Computed values

BaSrTi2O6 (Fm-3m) / vdW-DF2 / formation energy -3.45 eV/atom
Re2C (P63/mmc) / HSE06+D3 / bulk modulus 476 GPa; vs measured: bulk modulus 375 GPa (single crystal, single-crystal XRD under compression)
spinel ZnGa2O4 / r2SCAN+D4 / static dielectric constant 10.4; vs measured: static permittivity 10.5 (microwave Hakki-Coleman resonator)
SrGa2O4 (#14) / r2SCAN meta-GGA / calculated band gap 3.85 eV; vs measured: SrGa2O4 (phase not stated): optical gap 4.7 eV (optical absorption)
Sc5Ga3 (#193) / PET-MAD (a learned potential that was trained on r2SCAN), at its own relaxed structure and not DFT's / formation energy -0.62 eV/atom; vs measured: formation enthalpy -475.2 kJ/mol, or -0.6156 eV/atom (powder, 298 K, direct synthesis calorimetry)
Tl2TeBr6 (#128) / vdW-DF-cx / formation energy -0.60 eV/atom
Ni3TeO6 (#146), geometry optimized at the r²SCAN+U level / r2SCAN0 / calculated band gap 4.63 eV; vs measured: band gap 2.6 eV (single crystal, optical transmittance)
Y3Ga5O12 (#230) / r2SCAN meta-GGA (remark: of the electrons alone, at long wavelengths) / refractive index 1.96 / birefringence 0.000; vs measured: refractive index 1.93 (single crystal, at 633 nm)
palmierite-type Sr3(PO4)2 / r2SCANh / volume 12.7 Å³/atom; vs measured: volume 12.69 Å³/atom (diffraction)
sillenite Bi12SiO20, using the r²SCAN-relaxed structure / CAM-B3LYP / calculated band gap 6.45 eV; vs measured: band gap 3.16 eV (powder, diffuse reflectance UV-vis absorption edge)
LuCoC2 (#38) / rev-vdW-DF2 / spin moment of Co 0.00 μB
CeIn3 (#221) / DFT (PBE) / volume 26.2 Å³/atom; vs measured: volume 25.80 Å³/atom (diffraction)